Computed values

Compound & Space group & Case & Method & Remark & Calculated bandgap [eV] & experiment \\
\hline
FeGe$_2$Sc$_2$Zn$_4$ & I4/mmm & AFM, alternating (101) planes & DFT-PBEsol & - & 0.0 & - \\
scheelite-type O$_4$VY & - & biaxially strained by +2.4% in the (100) plane & DFT-PBEsol & - & 2.7 & unstrained O4VY (zircon, I41/amd): band gap 3.8 eV (single crystal, optical absorption and reflectance) \\
GeSi$_5$ & P$\bar{3}$m1 & +1% strain applied along the [0001] axis & GLLB-SC & - & 0.6 & - \\
O$_3$Sb$_2$ & R$\bar{3}$c & - & DFT-HSE06 & - & 3.1 & O3Sb2 (phase not stated): band gap 4.2 eV \\
HfNbTe4 & P-3m1 & - & DFT-HSE06 & - & 0.0 & - \\
AlLaS$_3$ & R$\bar{3}$c & -1.5% strain applied along the [1$\bar{1}$00] axis & MN15 & doubtful: the cells may differ in a second way, such as a distortion that only some of them made, so their differences needn't come from the stated change & 4.1 & - \\
C$_7$Ge$_8$Si & P3m1 & - & DFT (LDA) & - & 0.0 & - \\
Ir8Te5S7 & P1 & +2.4% biaxial strain in the (001) plane, other dimensions held & DFT-PBEsol & - & 0.0 & - \\
Cd$_8$S$_3$SeTe$_4$ & Pm & under 4 GPa & DFT-HSE06 & - & 0.9 & - \\
LiO2Br & P42/ncm & +2.4% biaxial strain in the (001) plane & HSE06+D3 & - & 3.3 & - \\
C$_8$H$_6$N$_2$O$_2$Te$_4$ & P$\bar{1}$ & under 2 GPa & r2SCAN+D3(BJ) & - & 0.0 & - \\
Ag$_2$BiIn$_4$S$_4$Sb & C222 & - & DFT-r2SCAN & - & 0.0 & - \\
CaLaZn & I4mm & - & DFT-HSE06 & - & 0.0 & - \\
Br$_5$CrLi$_2$ & Cm & - & DFT-HSE06 & - & 2.3 & - \\
CdI$_2$O$_2$Sr$_2$ & C2/m & - & rVV10 & - & 2.7 & - \\
SeV & P6$_3$/mmc & biaxially strained by +2.4% in the (10$\bar{1}$0) plane & HISS & not the ground state & 2.6 & - \\
Pb$_3$STe$_3$Zn & R3m & - & DFT (LDA) & - & 0.5 & - \\
Ge$_2$Ni$_2$Np & P4/mmm & uniaxial ε_[001] = +1.5%, ε$_⊥$ = 0 & PBEsol+SOC & - & 0.0 & - \\
MnCu2Zn & P4/mmm & - & HSE12s & - & 0.0 & - \\
C$_{18}$H$_{10}$F$_2$N$_2$ & P2$_1$/c & - & HSE06+D3 & - & 2.9 & - \\
GeSeSn$_2$Te$_2$ & P3m1 & (0001) in-plane biaxial strain of -3%, no out-of-plane cell relaxation & DFT (LDA) & - & 0.0 & - \\
CCsFO$_3$Sr & P$\bar{6}$m2 & (11$\bar{2}$0) in-plane biaxial strain of -3%, no out-of-plane cell relaxation & DFT-HSE06 & - & 6.2 & - \\
BaCa$_3$H$_4$Mg$_4$P$_4$ & I4mm & - & mBJ & - & 2.0 & - \\
Nb3Cr2Mo4 & P-3m1 & - & r2SCAN-L & - & 0.0 & - \\